1. tetragonal manganese nickel phosphide MnNi₅P [P4/mmm, #123]: PBEsol+SOC calculated band-gap energy 0.0 eV
2. monoclinic AlBiBrS₄Sb [Cm, #8], under biaxial strain of -2.4% in the (001) plane: DFT-LDA calculated band-gap energy 1.3 eV
3. hexagonal intermetallic ZrZn₂ [P6₃/mmc, #194]: r2SCAN+SOC calculated band-gap energy 0.0 eV; vs measured: ZrZn2 (phase not stated): band gap 0 eV (a metal, no gap)
4. tetragonal barium arsenide Ba₂As [I4/mmm, #139], +3% (100) biaxial strain, out-of-plane dimension fixed: optB88-vdW calculated band-gap energy 0.0 eV
5. orthorhombic hafnium telluride HfTe [Pnma, #62]: HISS calculated band-gap energy 0.0 eV
6. triclinic ordered In₀.₅Al₀.₅S [P-1, #2]: DFT-LDA calculated band-gap energy 0.3 eV
7. tetragonal intermetallic TiNi₂Al [P4/mmm, #123]: HSEsol+SOC calculated band-gap energy 0.0 eV; vs measured: TiNi2Al (Heusler, Fm-3m): band gap 0 eV (a metal, no gap)
8. MnFeZnAl3 [I4/mmm], on the lattice of MnFeAgAl3: HSE calculated band-gap energy 0.0 eV
9. trigonal LiScSeTe [P3m1, #156]: HSE calculated band-gap energy 1.9 eV
10. AlB2-type CaSi₂: HISS calculated band-gap energy 0.0 eV; vs measured: CaSi2 (Cc type, tetragonal): band gap 0 eV (a metal, no gap)
11. Sc2InN3 [P-3m1], -0.5% uniaxial strain along [0001]: rSCAN calculated band-gap energy 1.4 eV
12. rhombohedral magnesium mercury zinc sulfide MgHgZn₃S₅ [R3m, #160], constrained to the CdHgZn₃S₅ lattice: HSE calculated band-gap energy 1.9 eV
13. orthorhombic intermetallic Ta₃W₆NbNi₂ [Immm, #71], constrained to the Ta₃W₆NbMo₂ lattice: r²SCAN calculated band-gap energy 0.0 eV
14. trigonal gallium aluminum phosphide GaAl₂P₃ [P3m1, #156], at p = 1 GPa: HSE calculated band-gap energy 2.2 eV
15. gallium antimonide GaSb: HSE calculated band-gap energy 0.8 eV; vs measured: band gap 0.72 eV (zinc blende, 300 K, optical absorption)
16. cubic intermetallic RhSn₂ [Fm-3m, #225], under biaxial strain of +1% in the (001) plane: HISS calculated band-gap energy 0.0 eV; vs measured: unstrained RhSn2 (C16, I4/mcm): band gap 0 eV (a metal, no gap)
17. orthorhombic intermetallic YPt₂Zn₃ [Imm2, #44], constrained to the YPt₂Au₃ lattice: r²SCAN calculated band-gap energy 0.0 eV
18. monoclinic AsNb₂P₅Ta₂V₂ [Cm, #8]: rSCAN calculated band-gap energy 0.0 eV
19. tetragonal intermetallic Hf₂RhAu₃ [P4mm, #99], +0.5% uniaxial deformation along [110]: HISS calculated band-gap energy 0.0 eV
20. NiTe5 [P2/m]: HISS calculated band-gap energy 0.0 eV
21. tetragonal ordered SrSe₀.₇₅Te₀.₂₅ [I4/mmm, #139], constrained to the Ba₄Se₃Te lattice: ωB97X calculated band-gap energy 7.1 eV
22. rhombohedral ordered AlAs₀.₅Sb₀.₅ [R3m, #160], +2% uniaxial deformation along [0001]: TPSSh calculated band-gap energy 1.1 eV
23. triclinic intermetallic Pd₄AuIn [P-1, #2]: GGA-PBEsol calculated band-gap energy 0.0 eV
24. triclinic BrINbO [P1, #1]: r2SCAN+D3(BJ) calculated band-gap energy 1.1 eV